Task: estimate the PBEsol result for La8AsP3Sb4 in I4/mmm.
Answer: volume 30.5 Å3/atom

Task: estimate the WC result for CoCu in P3m1 (at 2 GPa).
Answer: average DOS within approximately ±0.2 eV of the Fermi level 0.627 states/eV per atom, average Fermi velocity 4.156 10⁵ m/s, spin polarization around the Fermi energy -46.56 % and largest local spin magnetic moment μ_spin 1.584 Bohr magnetons

Q: What does PBEsol give for BaYSi4 in P6/mmm?
A: The volume is 21.3 Å3/atom.

Task: estimate the r2SCAN result for a two-dimensional structure of NbS2 (-1% in-plane uniaxial strain perpendicular to the shortest lattice vector).
Answer: frequency of the lowest Γ-point optical mode (negative values denote imaginary frequencies) 207.7 cm^-1

Task: estimate the LAK result for CSe2 in Pbcn (remark: doubtful: it includes the strain energy of another functional's geometry).
Answer: E_f 0.64 eV per atom

Q: What does HSE06 give for GaPdMn2N in P4/mmm (at the lattice parameters of FePdMn2N)?
A: The magnetization M is 1.39 μ_B/atom.

Task: estimate the r2SCAN+D3(BJ)-ATM result for C10H8N2S in P-1 (at 3 GPa).
Answer: hole effective mass mh* harmonically averaged over directions 2.639 m₀

Task: estimate the HSE06 result for Sn3Bi2Se3Te3 in C2/m ((010) biaxial strain, ε = +3%).
Answer: average DOS within approximately ±0.4 eV of the Fermi level 0.219 states/eV per atom

Q: What does HSE06+D3 give for S in C2/c ([010]–[001] shear strain: +1.5%) (remark: doubtful)?
A: The hole effective mass mh* harmonically averaged over directions is 0.621 m₀.

Task: estimate the PBEsol result for NbCrMo2C2N2 in P-3m1.
Answer: E_f -0.45 eV per atom

Q: What does LDA give for Cs2NbO3F in I4mm (remark: doubtful)?
A: The electron band mass is 0.40 m₀.

Task: estimate the PBEsol result for MnFe4PdNi2 in Pmmm.
Answer: magnetization M 1.94 μ_B/atom

Q: What does r2SCAN give for AuInO2 in R-3m (remark: doubtful: it includes the strain energy of another functional's geometry)?
A: The E_f is -1.19 eV per atom.

Task: estimate the r2SCANh result for Ge2Bi2S5 in P-3m1 ((0001) biaxial strain, ε = -1.2%).
Answer: calculated smallest direct gap 1.128 eV and median of the optical transition energies 3.260 eV

Q: What does PBEsol give for Ta2Co3NiSi4 in P-4m2?
A: The spin polarization around the Fermi energy is 2.61 %, the largest local spin magnetic moment μ_spin is 0.381 Bohr magnetons, the magnetocrystalline anisotropy energy (positive for an easy axis) is 0.011 meV per atom, the uniaxial magnetocrystalline anisotropy constant Ku (positive for easy axis) is 0.141 MJ/m³, the orbital part of the moment on the most strongly magnetic element is 0.012 Bohr magnetons and the Voigt–Reuss–Hill shear modulus is 104.8 GPa.

Q: What does r2SCAN give for LaZr7Si8 in Cm?
A: The E_f is -0.87 eV per atom.

Q: What does TASK give for CaF2 in Fm-3m?
A: The calculated band gap is 10.46 eV.
Measurements on it find a band gap of 12.2 eV (fluorite, low temperature).

Q: What does PBEsol give for PtNi in R-3m?
A: The average DOS within approximately ±0.2 eV of the Fermi level is 1.473 states/eV per atom, the average Fermi velocity is 3.360 10⁵ m/s, the spin polarization around the Fermi energy is -66.34 % and the largest local spin magnetic moment μ_spin is 0.799 Bohr magnetons.
Experiment gives Ni0.5Pt0.5 (alloy, Fm-3m) an ordered moment of 0.28 μB (for Ni, magnetic diffuse neutron scattering).

Q: What does HSE06+D3 give for C34H44 in P-1 (at 4.5 GPa)?
A: The theoretical density is 1.435 g cm⁻³, the mean nearest-neighbour distance is 1.124 angstrom, the shortest H–neighbor distance in the first coordination shell is 1.073 angstrom, the first-shell H bond distance (max.) is 1.095 angstrom and the relative volume change is -18.46 %.

Task: estimate the PBEsol result for TiBi in P213.
Answer: calculated band gap 0.00 eV

Q: What does PBEsol give for VTaFe4 in F-43m (remark: doubtful: two programs disagree under PBEsol)?
A: The magnetization M is 0.50 μ_B/atom.

Q: What does r2SCAN+D3(BJ) give for CuInBr4 in C2/m?
A: The shortest Cu–neighbor distance in the first coordination shell is 2.666 angstrom and the first-shell Cu bond distance (max.) is 2.693 angstrom.

Task: estimate the MACE-MPA-0 (machine-learned potential) result for BaZnGe2O6 in R-3.
Answer: Voigt–Reuss–Hill shear modulus 38.54 GPa, E_Hill 102.5 GPa, C11 220.8 GPa, C12 88.14 GPa, C13 34.75 GPa and C33 168.4 GPa

Q: What does r2SCAN0 give for alpha-CsReO4 in I41/amd (at 8 GPa)?
A: The calculated smallest direct gap is 6.724 eV.

Q: What does PET-OMAD-S (machine-learned potential) give for La3CP in Cmcm?
A: The volume is 23.1 Å3/atom.

Task: estimate the PBEsol+SOC result for Ni3SbI3 in Pm.
Answer: average DOS within approximately ±0.2 eV of the Fermi level 0.964 states/eV per atom

Task: estimate the r2SCAN result for rhombohedral BiAlO3 in R3c ([11-20] axis strained uniaxially by -2.4%).
Answer: electron band mass 0.36 m₀

Q: What does r2SCAN give for FeAlGe in Pnma?
A: The E_f is -0.02 eV per atom.

Q: What does r2SCAN give for Y2Ni3ZnGe4 in P-4m2 (at 12 GPa)?
A: The average DOS within approximately ±0.2 eV of the Fermi level is 0.308 states/eV per atom.

Task: estimate the mBJ result for pretulite (ScPO4) (remark: doubtful).
Answer: hole effective mass mh* harmonically averaged over directions 3.106 m₀

Q: What does PBEsol give for NbFe3 in Pm-3m?
A: The average DOS within approximately ±0.2 eV of the Fermi level is 1.082 states/eV per atom, the average Fermi velocity is 3.472 10⁵ m/s, the spin polarization around the Fermi energy is -37.16 %, the Voigt–Reuss–Hill shear modulus is 88.62 GPa, the E_Hill is 236.1 GPa and the C11 is 295.3 GPa.

Q: What does MACE-MPA-0 (machine-learned potential) give for HfInS2 in R-3m?
A: The Voigt–Reuss–Hill shear modulus is 13.88 GPa, the E_Hill is 34.16 GPa, the C11 is 92.11 GPa, the C12 is 30.40 GPa, the C13 is -4.64 GPa and the C33 is 22.55 GPa.